Calculations on a N substitutional on O (NO) in Ag2PdO2 [Immm] (25% N) with r2SCAN yield an a-axis lattice constant of 3.022 Å, a b lattice parameter of 4.477 Å, a c lattice constant of 9.938 Å, an average distance from the dopant site to its 4 nearest neighbors of 2.087 Å and a change in cell volume per atom of -1.451 %.
Calculations on a Ge substitutional on Al (GeAl) in NiAs-type AlAs (1 in 24) with r2SCAN yield an a-axis lattice constant of 3.761 Å, a c lattice constant of 5.933 Å, an average distance from the dopant site to its 6 nearest neighbors of 2.670 Å and a change in cell volume per atom of 0.544 %.
With r2SCAN, we obtain for Zr4BN2 [Cmcm] an a-axis lattice constant of 3.325 Å, a b lattice parameter of 10.74 Å and a c lattice constant of 11.18 Å.
Calculations on a C substitutional on O (CO) in Zn2SiO4 [I-42d] (1 in 16) with r2SCAN yield an a-axis lattice constant of 7.038 Å, a c lattice constant of 6.495 Å, a mean distance between the dopant and the closest atom of 1.856 Å and a change in cell volume per atom of 1.505 %.
Calculations on a C substitutional on N (CN) (next to 1 In and 5 Sc) in Sc4InGaN6 [Pm] (1 in 12) with r2SCAN yield an a-axis lattice constant of 5.513 Å, a b lattice parameter of 3.178 Å, a c lattice constant of 7.817 Å, an average distance from the dopant site to its 6 nearest neighbors of 2.276 Å and a change in cell volume per atom of 1.085 %.
Calculations on MgSb4Te7 [P-3m1] with r²SCAN+D3(BJ) yield an a-axis lattice constant of 4.276 Å and a c lattice constant of 24.03 Å.
With r2SCAN, we obtain for a Zn substitutional on In (ZnIn) (site 2 of 2) in Bi3InO6 [R-3] (1 in 4) an a-axis lattice constant of 10.22 Å, a c lattice constant of 10.78 Å, an average distance from the dopant site to its 6 nearest neighbors of 2.157 Å and a change in cell volume per atom of -1.701 %.
With r2SCAN, we obtain for Hf3CN2 [P4/mmm] an a-axis lattice constant of 3.228 Å and a c lattice constant of 13.69 Å.
With r2SCAN, we obtain for an O substitutional on C (OC) (site 4 of 6) in Ti2Ta2AlC3 [P3m1] (4.17% O) an a-axis lattice constant of 3.100 Å, a c lattice constant of 23.83 Å, an average distance from the dopant site to its 6 nearest neighbors of 2.319 Å and a change in cell volume per atom of 0.169 %.
In the lab, Na2Fe2OSe2 (I4/mmm) shows a = 4.107, c = 14.641 Å (300 K, powder X-ray diffraction). Calculations on Na2Fe2OSe2 [I4/mmm] with PBEsol yield an a-axis lattice constant of 4.004 Å, a c lattice constant of 14.69 Å, a D_calc of 4.678 g/cc, a ⟨dNN⟩ of 2.349 Å and a minimum interatomic distance of 2.002 Å.
Calculations on TlAuSe [C2/m] with r2SCAN yield an a-axis lattice constant of 10.74 Å, a b lattice parameter of 6.728 Å and a c lattice constant of 5.559 Å.
Calculations on a Sb substitutional on Si (SbSi) (site 1 of 2) in CaLaAgSi3 [Fmmm] (1 in 12) with r2SCAN yield an a-axis lattice constant of 8.403 Å, a b lattice parameter of 8.793 Å, a c lattice constant of 14.68 Å, an average distance from the dopant site to its 3 nearest neighbors of 2.607 Å and a change in cell volume per atom of 2.330 %.